K₂ClBr in R3̄m by vdW-DF2 => calculated bandgap energy 4.25 eV
GaAl₂N₃ in P3m1 by DFT (PBE) (remark: doubtful) => m_h* (harmonic average over directions) 0.562 m0
Ti₂YScO₆ in P3m1 by DFT (PBE) => E_form -3.06 eV/atom
GeInSbS₄ in I4̄m2, keeping the GeBiSbS₄ lattice by DFT (PBE) => nearest-neighbor distance averaged over all atoms 2.697 Å, average distance from the In site to its 6 nearest neighbors 2.744 Å
TiNb₃Ru₄ in P4/mmm by DFT (PBE) => DOS within ~0.2 eV of E_F 1.134 states/eV per atom
CuPt-ordered InGaSb₂, under 2 GPa by MACE-MPA-0 (machine-learned potential) (remark: without LO-TO splitting) => highest optical phonon frequency at Γ 205 cm⁻¹
CdZn₃S₄ in P3m1, uniaxial [0001] strain of +2.4%, laterally clamped by RPBE => calculated bandgap energy 1.52 eV; vs measured: Cd0.25Zn0.75S (alloy, P63mc): band gap 3.2 eV (film, optical absorption)
Al₈P₇N in R3m by DFT (PBE) => density 2.374 g/cc, nearest-neighbor distance averaged over all atoms 2.289 Å, lattice parameter a 3.807 Å, cell parameter along the c axis 74.69 Å, average distance from the N site to its 4 nearest neighbors 2.161 Å
CuIn₄ in I4/mmm by DFT-LDA (remark: doubtful: it includes the strain energy of another functional's geometry) => E_form 0.08 eV/atom
RbScH₄ in I4̄m2 by DFT (PBEsol) => volume per atom 15.6 Å3/atom
Ta₃Fe₂IrC in Fd3̄m by DFT (PBE) => calculated E_CBM − E_VBM over the mesh k-points only (may exceed the true E_g, taken as 0 if below 0.1 eV) 0.00 eV
wurtzite AlN, -1.6% uniaxial deformation along [0001] by DFT (r2SCAN) => m_h* (harmonic average over directions) 0.696 m0, E(ε) − E(0) 2.937 meV per atom, uniaxial stress (tension positive) -5.346 GPa
W₃Nb₅ in Cmm2 by PET-OMat-S (machine-learned potential) => modulus of rigidity (Hill average) 49.01 GPa, aggregate Young's modulus Y (VRH) 136.3 GPa, Voigt-Reuss-Hill Poisson ratio ν_VRH 0.390, longitudinal wave speed c_L in a polycrystal 4.742 km/s, aggregate shear-wave velocity V_S 2.012 km/s, Debye temperature from elastic constants 261.2 K
HFeSe₂ in Pnnm, (001) plane strained biaxially by +0.8% by PW91 => net magnetization 0.24 μB per atom
w-BN in P63mc, -3% uniaxial strain along [11-20], other dimensions held by non-SCC DFTB (tight binding) => calculated direct gap E_g,dir 8.580 eV; vs measured: BN (hexagonal (layered), P63/mmc): smallest direct gap 6.42 eV (film, 300 K, photocurrent excitation spectroscopy)
WMoB₄ in P6̄m2 by DFT (PBE) => DOS within ~0.4 eV of E_F 0.276 states/eV per atom
Al₂PAs in P3m1 by DFT (PBEsol) => density 3.064 g/cc, nearest-neighbor distance averaged over all atoms 2.400 Å, lattice parameter a 3.935 Å, cell parameter along the c axis 12.92 Å, average distance from the Al site to its 4 nearest neighbors 2.414 Å
InGa₄N₅ in R3m, (0001) plane strained biaxially by -1.5% by DFT-LDA => electron band mass 0.14 m0
Ti₃VO₈ in P4̄m2, -3% uniaxial deformation along [001] by DFT-LDA => net magnetization 0.08 μB per atom
rock-salt GeS in Fm3̄m, under 5 GPa by SCAN => volume per atom 18.3 Å3/atom; vs measured: GeS (Pnma) at ambient pressure: volume 20.54 Å³/atom (diffraction)
TiNb₂TaC₄ in P2/m, +3.6% uniaxial deformation along [010] by DFT (PBEsol) => lowest zone-centre optic mode frequency (negative when imaginary) 124.2 cm⁻¹
RuNiGe₂ in Pmc2₁, +2.4% (001) biaxial strain, out-of-plane dimension fixed by DFT (r2SCAN) => nearest-neighbor distance averaged over all atoms 2.416 Å, minimum first-shell distance around Ni 2.393 Å, distance from Ni to its farthest first-shell neighbor 2.542 Å
CuAlTe₂ in P3m1 by PBE0 => calculated direct gap E_g,dir 0.512 eV; vs measured: CuAlTe2 (chalcopyrite, I-42d): band gap 2.06 eV (300 K)
In₂GaAlSb₄ in P4̄2m by MACE-MPA-0 (machine-learned potential) => volume per atom 32.8 Å3/atom